Compound	Space group	Case	expt.	Theory	Remark	Result
Mn2Ni5Ge	Pbam	-	-	DFT-PBEsol	-	near-Fermi-level density of states (DOS, window half-width ≈ 0.4 eV) 0.604 states/eV per atom; spin polarization near EF -15.56 %; maximum atom-resolved spin moment 3.318 Bohr magnetons
CsClF6	R-3m	-	-	DFT-PBEsol	-	K0 11 GPa
La2PdZnAs2O2	P-4m2	-	-	rVV10+U	-	near-Fermi-level density of states (DOS, window half-width ≈ 0.4 eV) 0.396 states/eV per atom
dizirconium silicide (Zr2Si)	P-62m	-	Zr2Si (I4/mcm): volume 19.29 Å³/atom (diffraction)	DFT (r2SCAN)	-	mean atomic volume 19.8 Å3/atom
(11-20)-oriented La6NbO12 surface	R-3	10.2 Å thick	-	hybrid DFT (HSE06)	doubtful: it includes the strain energy of another functional's geometry	surface energy γ 0.88 J/m2
Hf2Ta2TeS3Se4	Cm	-	-	DFT (LDA)	-	near-Fermi-level density of states (DOS, window half-width ≈ 0.4 eV) 0.408 states/eV per atom
MoSTe	Pnma	Cl replacing S, sublattice concentration 1/8	-	HSE06+D3(BJ)	-	theoretical largest gap near EF 0.859 eV; theoretical occupied-unoccupied gap 0.000 eV
SrAuP	I-4m2	-	-	MACE-MPA-0 (machine-learned potential)	-	mean atomic volume 23.7 Å3/atom
FeNi4Al	C2/m	(100) surface, 7.6 Å film	-	hybrid DFT (HSE06)	-	magnetic moment per atom 1.01 μ_B/atom
(100)-oriented CoAu3Cu2Sn6 surface	C2/m	6.5 Å thick	-	DFT-PBEsol	-	E_vac − EF 4.65 eV
(010)-oriented ZrPdSn surface	Pnma	4.5 Å thick	-	vdW-DF3-opt2	doubtful: it includes the strain energy of another functional's geometry	surface energy γ 1.36 J/m2
La2Y4Sn3O2	I4/mmm	neutral Y-on-Sn antisite (9-fold site), 33-atom simulation cell	-	SCAN+rVV10	-	near-Fermi-level density of states (DOS, window half-width ≈ 0.4 eV) 0.529 states/eV per atom
SrLaNiO4	I4mm	(100) surface, 9.5 Å film	-	optPBE-vdW	-	magnetic moment per atom 0.11 μ_B/atom
Ti8Ta2C5	P-1	-	-	DFT (r2SCAN)	-	near-Fermi-level density of states (DOS, window half-width ≈ 0.4 eV) 0.613 states/eV per atom
Cu6NbO8	Fm-3m	-	-	DFT (r2SCAN)	-	cell parameter a 9.137 Å
Y3Au5	P-62m	-	-	DFT (r2SCAN)	-	near-Fermi-level density of states (DOS, window half-width ≈ 0.2 eV) 0.545 states/eV per atom
Cd2ZnS2Te	Cm	-	-	DFT (LDA)	doubtful	directional harmonic mean hole mass ⟨1/mh*⟩⁻¹ 0.140 m_e
Si11C3	Cm	Sn substituting for Si (site 7 of 11), 1 in 33	-	DFT-PBEsol	-	near-Fermi-level density of states (DOS, window half-width ≈ 0.4 eV) 0.211 states/eV per atom
(100)-oriented YRh2Zn4 surface	P42/mnm	11.0 Å thick	-	PET-OMat-S (machine-learned potential)	-	surface energy γ 1.40 J/m2
ZrTiSi	P31m	Ge replacing Si (next to 6 Ti and 3 Zr), sublattice concentration 1/9	-	DFT (LDA)	-	near-Fermi-level density of states (DOS, window half-width ≈ 0.4 eV) 0.821 states/eV per atom
Mg4La2PtCu	Amm2	-	-	DFT (LDA)	-	near-Fermi-level density of states (DOS, window half-width ≈ 0.4 eV) 0.585 states/eV per atom
TiNb7	I4/mmm	-	-	DFT (r2SCAN)	-	near-Fermi-level density of states (DOS, window half-width ≈ 0.2 eV) 1.562 states/eV per atom
uranium(V,VI) oxide (U3O8)	Cmmm	(100) surface, 10.4 Å thick	-	PBEsol+U	-	magnetic moment per atom 0.18 μ_B/atom
Ge7S3Se2Te2	P1	As replacing Te (site 2 of 2), sublattice concentration 1/4	-	DFT (r2SCAN)	-	theoretical occupied-unoccupied gap 0.000 eV